Calculated properties

compound; space group; case; measured; functional; remark; result
Nb2AlC MAX phase; P63/mmc; -; -; GGA-PBEsol; -; density of electronic states g(E) within roughly 0.4 eV on either side of the Fermi level 0.356 states/eV per atom
NiPt; P-6m2; (11-20) surface, 5.4 Å film; -; GGA-PBEsol; -; "average nearest-neighbor distance 2.461 Å; vertical distance between the film's topmost and bottommost nuclei 3.978 Å; shortest nearest-neighbor distance 2.412 Å"
In2GaP2As; Imm2; -; -; GGA-PBEsol; -; formation enthalpy -0.23 eV atom⁻¹
hafnium dioxide; Pbca, No. 61; P_O (4-fold site), 1 in 32; -; r2SCAN meta-GGA; doubtful; substitutional energy 9.50 eV
C3 Si2 Ta1; P3m1, No. 156; -; -; DFT-LDA; -; density of electronic states g(E) within roughly 0.2 eV on either side of the Fermi level 0.411 states/eV per atom
quartz (silicon(IV) oxide); P3_121, No. 152; (10-10) face, 10.0 Å film; SiO2 (amorphous): ionisation energy 9.4 eV; HSE06 hybrid DFT; -; ionization energy 9.05 eV
C3 Ge1 Si4 (010) surface; Cm, No. 8; 8.1 Å film; -; PBE+D3; -; ionization energy 4.77 eV
2H-tungsten(IV) telluride; -; 2D sheet, 1 layer; -; r2SCAN meta-GGA; -; ionization energy 4.80 eV
TiCoNiSi6; P3m1; Ga substituting for Si (next to 3 Co, 1 Ni and 6 Si), 4.17% Ga; -; GGA-PBE; -; "lattice constant a 3.697 Å; cell parameter along the c axis 10.91 Å; ⟨d⟩ from the doped site to its 10 NNs 2.576 Å; lattice volume change on a per-atom basis 0.752 %"
YLu2F9; P-3m1; neutral F vacancy (site 1 of 5), 36-atom cell; -; GGA-PBEsol; -; highest spin magnetic moment among all atomic sites 0.157 μ_B
Se; Pbam; Cl substituting for Se, 1 in 32; -; PET-MAD-S 1.6 (machine-learned potential); doubtful: it relaxed to a cell whose proportions differ from the given one's by over 8%; substitutional energy -0.34 eV
Pt1 S1 Se3 Sn1; Pm, No. 6; 2D sheet, 2 layers; -; r²SCAN+rVV10; -; m_e* 0.94 m_0
Hf1 O10 Zr4 (101) surface; I4/m, No. 87; 8.5 Å film; -; r2SCAN meta-GGA; doubtful: it includes the strain energy of another functional's geometry; surface formation energy 1.24 J/m²
Al1 Ga2 In1 O6; R3, No. 146; -; -; PBEsol+D3(BJ); -; m_e* 0.22 m_0
Au1 In2; Fm-3m, No. 225; -; -; r2SCAN meta-GGA; -; density of electronic states g(E) within roughly 0.4 eV on either side of the Fermi level 0.330 states/eV per atom
Al1 As4 Ga1 In3 P1; Cm, No. 8; -; -; r2SCAN meta-GGA; -; "hole effective mass (harmonic mean over directions) 0.127 m_0; formation energy referenced to the Imm2 phases of Ga4AlPAs4 and In4AlPAs4 6.559 meV/atom"
Cd1 Na2 O4 Si1; C222_1, No. 20; In_Si, 1 in 4; -; DFT-LDA; doubtful: it includes the strain energy of another functional's geometry; substitutional energy 7.59 eV
tantalum(V) oxide (110) surface; Cmmm, No. 65; 3.7 Å film; bulk Ta2O5 (Amm2): band gap 4.0 eV (powder, diffuse reflectance); HSE06@PBE; -; calculated minimum direct band gap 4.689 eV
Ge1 Si1; P-6m2, No. 187; Bi_Ge, under +0.8% of biaxial strain in the (0001) plane, 1 in 18; -; SevenNet-l3i5 (machine-learned potential); -; substitutional energy 1.20 eV
Cu1 O2 Sn1; P4mm, No. 99; 2D sheet, 2 layers; -; PBE+D3(BJ); -; workfunction 5.12 eV
1T-hafnium(IV) sulfide; P-3m1, No. 164; 2D sheet, 3 layers; -; rev-vdW-DF2; -; ionization energy 6.60 eV
Hf2TiCN2; I4/mmm; -; -; r²SCAN+SOC; -; density of electronic states g(E) within roughly 0.2 eV on either side of the Fermi level 0.264 states/eV per atom
chalcopyrite zinc germanium diarsenide; I-42d, No. 122; Cd_Zn, 1 in 8; -; r2SCAN meta-GGA; -; "lattice constant a 5.717 Å; cell parameter along the c axis 11.21 Å; ⟨d⟩ from the doped site to its 4 NNs 2.589 Å; lattice volume change on a per-atom basis 1.560 %"
tantalum(III) nitride (10-10) surface; P6_3/mmc, No. 194; 5.1 Å film; TaN (phase not stated): work function 4.3 eV (film, approximate, gate metal); r²SCAN+SOC; -; workfunction 3.74 eV
PdSe; P63/mmc; (11-20) surface, 5.7 Å film; -; r2SCAN meta-GGA; -; surface formation energy 0.56 J/m²
Hf1 S2 Si2 Zr1; Imma, No. 74; -; -; GGA-PBE; -; bulk elastic modulus 128 GPa
orthorhombic TiNiSi (100) surface; Pnma, No. 62; 12.3 Å film; -; DFT-LDA; -; workfunction 4.78 eV
Cs2FI; R-3m; (11-20) surface, 4.8 Å film; -; HSE06@PBE; -; calculated minimum direct band gap 4.472 eV
tungstic oxide; P4/mmm, No. 123; neutral v_O (site 2 of 2), under +2% of biaxial strain in the (001) plane, 32-atom cell; undoped WO3 (P21/c): band gap 2.7 eV; WC; -; "calculated widest DOS gap near the Fermi level E_F 0.224 eV; calculated occupied-unoccupied gap 0.000 eV"
Al1 N2 Sc1; C2/m, No. 12; -; -; GGA-PBEsol; -; "lattice constant a 10.03 Å; b 3.024 Å; cell parameter along the c axis 5.266 Å"
cubic boron monoarsenide; F-43m, No. 216; -; volume 13.63 Å³/atom (diffraction); PET-OMAD-S (machine-learned potential); -; cell volume per atom 13.6 Å³ per atom
PdTa2S3Se3; -; Bi substituting for Se (site 1 of 3) in a sheet, 1 in 9; -; PET-MAD-S 1.6 (machine-learned potential); -; substitutional energy 1.42 eV